Simulation summary

1. MoTi8C6Sb2 (space group Cm): r2SCAN volume 13.5 Å³ per atom
2. Ru4TiHfGe2 (space group R-3m): r2SCAN volume 14.4 Å³ per atom
3. Ca6MgCu22 (space group Fm-3m): BEEF-vdW volume 16.9 Å³ per atom
4. Tm2BaO4 (space group Cmcm): r2SCAN volume 15.1 Å³ per atom
5. NbZr3N4 (space group Cmmm): r2SCAN volume 11.7 Å³ per atom
6. Ba3Sb2O8 (space group R-3m): r2SCAN volume 17.6 Å³ per atom
7. Bi2W2O9 (space group Pbcn): r2SCAN volume 13.6 Å³ per atom [expt.: volume = 13.41 Å³/atom (298 K, diffraction)]
8. Cu26Na3 (space group P21/m): r2SCAN+rVV10 volume 13.6 Å³ per atom
9. Ni16Pt15AuGe7Si24B (space group P1): r2SCAN volume 13.8 Å³ per atom
10. Ti2ScLiO6 (space group R3): r2SCAN volume 10.5 Å³ per atom
11. Li12Ge2S5 (space group R-3m): r2SCANh volume 15.8 Å³ per atom
12. Pb3LiK5I12 (space group P2/m): HSEsol volume 44.9 Å³ per atom
13. KNaSr4Ti4Ta2N12 (space group P4/nmm): r2SCAN volume 15.0 Å³ per atom
14. CuTmBaS3 (space group Cmcm): r2SCAN volume 22.6 Å³ per atom
15. Hf2YN3 (space group P-3m1): r2SCAN volume 12.4 Å³ per atom
16. MgLaCaSbO6 (space group Pc): r2SCAN volume 12.3 Å³ per atom
17. CuZr3N (space group Cmcm): r2SCAN volume 16.6 Å³ per atom
18. PtLaAs (space group P63/mmc): r2SCAN volume 22.5 Å³ per atom
19. SnNi15Hf4 (space group P4/mmm): r2SCAN volume 12.6 Å³ per atom
20. Pd2Mo5N3 (space group P3m1), no spin: r2SCAN volume 12.2 Å³ per atom
21. FeBaO3 (space group I4/mmm): HSE06 volume 12.5 Å³ per atom [expt.: FeBaO3 (R3m): volume = 13.08 Å³/atom (293 K, diffraction)]
22. AlMgNaB26C6N20 (space group P312): r2SCAN volume 9.4 Å³ per atom
23. BeGdBO4 (space group P1): r2SCAN volume 9.6 Å³ per atom
24. TaTe4 (space group P4/ncc): r2SCAN volume 30.4 Å³ per atom [expt.: TaTe4 (P4cc): volume = 28.89 Å³/atom (diffraction)]
25. TaNF2 (space group P-6m2): r2SCAN+rVV10 volume 17.0 Å³ per atom
26. W2Si (space group P4/nmm): vdW-DF-cx volume 14.6 Å³ per atom
27. Sb2Si2As8Te3Se3 (space group P1): r2SCAN+rVV10 volume 29.0 Å³ per atom
28. Ir2Te3S (space group P63mc): r2SCAN+rVV10 volume 22.9 Å³ per atom
29. Rh2BiSb (space group Pmn21): r2SCAN+rVV10 volume 19.3 Å³ per atom
30. BeSiN2 (space group Pmc21): r2SCAN volume 8.3 Å³ per atom [expt.: BeSiN2 (Pna21): volume = 8.36 Å³/atom (diffraction)]
31. RbZn7Pd7TaF48 (space group R3): r2SCAN0 volume 12.6 Å³ per atom
32. Y3Si2 (space group P4/mbm): r2SCAN volume 23.9 Å³ per atom